We ran DFT-LDA on Ir4CoCu4Al7 (space group Cmm2) and found that its longest distance from Al to its first shell of neighbours is 3.089 Å. When RbAgO (space group I4/mmm) ((100) biaxial strain, ε = -1.5%) is calculated with GGA-PBEsol, the energy relative to the unstrained cell is 1.950 meV/atom and the mean in-plane stress, positive in tension is -0.822 GPa. We ran SevenNet-l3i5 (machine-learned potential) on TiCrC2 (space group R-3m) and found that its lowest optical phonon at the zone centre (negative if imaginary) is 135.9 cm⁻¹. When GaAl₂Sb₃ (space group P3m1) (uniaxial strain ε = +2.4% along [0001]) is calculated with GGA-PBE, the lowest optical phonon at the zone centre (negative if imaginary) is 44.65 cm⁻¹. We ran r²SCAN+D3(BJ)-ATM on spinel Y₂CdS₄ and found that its hole mass (harmonic mean over directions) is 0.564 m_e. We ran r²SCAN on Ca4AsBiO (space group I4mm) and found that its lowest optical phonon at the zone centre (negative if imaginary) is 76.29 cm⁻¹. When GeSi2 (space group P3m1) is calculated with GFN1-xTB (tight binding), the lowest optical phonon at the zone centre (negative if imaginary) is 63.17 cm⁻¹. When AuCrO2 (space group R-3m) (on the lattice of AgCrO2) is calculated with PBE0, the largest spin moment on one atom is 2.898 μB. We ran SevenNet-l3i5 (machine-learned potential) on ordered AuCl₀.₅Br₀.₅ (space group P3m1) (remark: doubtful: it relaxed to a cell whose proportions differ from the given one's by over 8%) and found that its lowest optical phonon at the zone centre (negative if imaginary) is -75.82 cm⁻¹. When Th₃Ge₂ (space group P4/mbm) ((001) biaxial strain, ε = -0.75%) is calculated with r²SCAN, the volume is 26.4 Å³ per atom. Experimentally, unstrained Th3Ge2 (P4/mbm) has a volume of 26.51 Å³/atom (diffraction). When In4Ga3AlN8 (space group P-4) (+3% biaxial strain in the (001) plane) is calculated with GGA-PBE, the computed band gap is 0.58 eV. We ran EAM (force field) on WMo₅ (space group C2/m) ((100) biaxial strain, ε = +3%) and found that its volume is 16.3 Å³ per atom.